First-principles data

* LuLi3Cl6 [C2]: an estimate of Ce³⁺'s light (r²SCAN+U ΔSCF and a learned potential's force constants) estimated ΔE_Stokes(Ce³⁺) 0.13 eV, predicted full width at half maximum of each of the two Ce³⁺ emission sub-bands at 300 K 142 meV
* GdNa3I3Br3 [R3]: an estimate of Ce³⁺'s light (r²SCAN+U ΔSCF and a learned potential's force constants) estimated ΔE_Stokes(Ce³⁺) 0.09 eV, predicted full width at half maximum of each of the two Ce³⁺ emission sub-bands at 300 K 112 meV
* KGdC2O6 [Pmc21]: an estimate of Ce³⁺'s light (PBEsol ΔSCF and a learned potential's force constants) estimated ΔE_Stokes(Ce³⁺) 0.26 eV, predicted full width at half maximum of each of the two Ce³⁺ emission sub-bands at 300 K 218 meV
* ZnBaGeS4 [I222]: an estimate of Ce³⁺'s light (PBEsol ΔSCF and a learned potential's force constants) estimated ΔE_Stokes(Ce³⁺) 0.28 eV, predicted full width at half maximum of each of the two Ce³⁺ emission sub-bands at 300 K 207 meV
* GdAG (Gd3Al5O12) [Ia-3d]: an estimate of Ce³⁺'s light (PBEsol ΔSCF and a learned potential's force constants) estimated ΔE_Stokes(Ce³⁺) 0.23 eV, predicted full width at half maximum of each of the two Ce³⁺ emission sub-bands at 300 K 208 meV
* lanthanum magnesium hexaaluminate (LaMgAl11O19) [P63mc]: an estimate of Ce³⁺'s light (r²SCAN+U ΔSCF and a learned potential's force constants) estimated ΔE_Stokes(Ce³⁺) 0.48 eV, predicted full width at half maximum of each of the two Ce³⁺ emission sub-bands at 300 K 282 meV
* Ga2BaSe4 [Cccm]: an estimate of Ce³⁺'s light (r²SCAN+U ΔSCF and a learned potential's force constants) estimated ΔE_Stokes(Ce³⁺) 0.08 eV, predicted full width at half maximum of each of the two Ce³⁺ emission sub-bands at 300 K 107 meV
* AlGdF6 [Fm-3m]: an estimate of Ce³⁺'s light (r²SCAN+U ΔSCF and a learned potential's force constants) estimated ΔE_Stokes(Ce³⁺) 0.14 eV, predicted full width at half maximum of each of the two Ce³⁺ emission sub-bands at 300 K 154 meV